Simulation summary

monoclinic ZnCdSe2 (Cm), 1 GPa | GW (G₀W₀@HSE06) | theoretical band gap 2.28 eV; vs lab value: ZnCdSe2 (alloy, F-43m) at ambient pressure: band gap 2.1 eV (experimental value quoted from Adachi's 2009 compilation)
L12 PtCo3 | WC | elastic Debye temperature 437.4 K